Crystal & Space group & Case & Theory & Result & measured \\
\hline
3R-MoSe$_2$ & R3m, #160 & - & PBE+D3(BJ) & lattice parameter along the a axis 3.284 Å; cell length c 18.98 Å; D$_{calc}$ 7.135 g/cm^3; average distance from each atom to its closest neighbor 2.528 Å; distance from molybdenum to the closest atom in its first coordination shell 2.527 Å; longest Mo–X distance (X = first-shell neighbor) 2.529 Å & a = 3.292, c = 19.392 Å (3-layer polytype, powder); MoSe2 (2H, P63/mmc): density = 6.9 g/cm³ \\
InAlO3 & C2/m & - & PBEsol & lattice parameter along the a axis 12.84 Å; unit cell dimension b 3.173 Å; cell length c 5.924 Å; D$_{calc}$ 5.324 g/cm^3; average distance from each atom to its closest neighbor 1.843 Å; β angle of the conventional unit cell 101.2 deg & - \\
Zr$_2$Ti$_2$Hf$_3$Si$_5$ & C2, #5 & at a pressure of 1.5 GPa & r2SCAN & lattice parameter along the a axis 9.504 Å; unit cell dimension b 8.490 Å; cell length c 5.180 Å; D$_{calc}$ 7.582 g/cm^3; average distance from each atom to its closest neighbor 2.713 Å; distance from silicon to the closest atom in its first coordination shell 2.653 Å & - \\
KBiTe$_2$ & R$\bar{3}$m, #166 & biaxially strained by +0.8% in the (0001) plane & PBE & lattice parameter along the a axis 4.634 Å; cell length c 24.78 Å; D$_{calc}$ 5.442 g/cm^3; average distance from each atom to its closest neighbor 3.291 Å; distance from bismuth to the closest atom in its first coordination shell 3.194 Å; longest Bi–X distance (X = first-shell neighbor) 3.194 Å & - \\
GeSe & - & sheet, +6% uniaxial strain along a shortest lattice vector & PBEsol & lattice parameter along the a axis 4.180 Å; unit cell dimension b 3.926 Å; average distance from each atom to its closest neighbor 2.482 Å; thickness excluding van der Waals radii 2.631 Å; distance from selenium to the closest atom in its first coordination shell 2.482 Å; longest Se–X distance (X = first-shell neighbor) 2.744 Å & - \\
Ba2SrV6O18 & C222 & - & PBE+U & lattice parameter along the a axis 8.490 Å; unit cell dimension b 12.84 Å; cell length c 8.010 Å & - \\
chalcopyrite CuInSe$_2$ & I$\bar{4}$2d, #122 & biaxially strained by -1.5% in the (001) plane & PBEsol & lattice parameter along the a axis 5.681 Å; cell length c 11.84 Å; D$_{calc}$ 5.847 g/cm^3; average distance from each atom to its closest neighbor 2.444 Å; distance from selenium to the closest atom in its first coordination shell 2.388 Å; longest Se–X distance (X = first-shell neighbor) 2.612 Å & unstrained CuInSe2 (I-42d): density = 5.65 g/cm³ (298 K); unstrained CuInSe2 (chalcopyrite, I-42d): a = 5.785, c = 11.57 Å (298 K) \\
Ta10Ge5Si & Fmm2 & -1.2% biaxial strain in the (001) plane & PBEsol & lattice parameter along the a axis 9.205 Å; unit cell dimension b 11.79 Å; cell length c 9.398 Å; D$_{calc}$ 14.33 g/cm^3; average distance from each atom to its closest neighbor 2.588 Å; distance from germanium to the closest atom in its first coordination shell 2.507 Å & - \\